DFT-r2SCAN run on YCo5 (space group Imma) finished: total magnetic moment per atom = 1.31 Bohr magnetons per atom [expt.: YCo5 (P6/mmm): net moment 1.4 μB/atom (at 4 K, by SQUID magnetometry, on a single crystal)]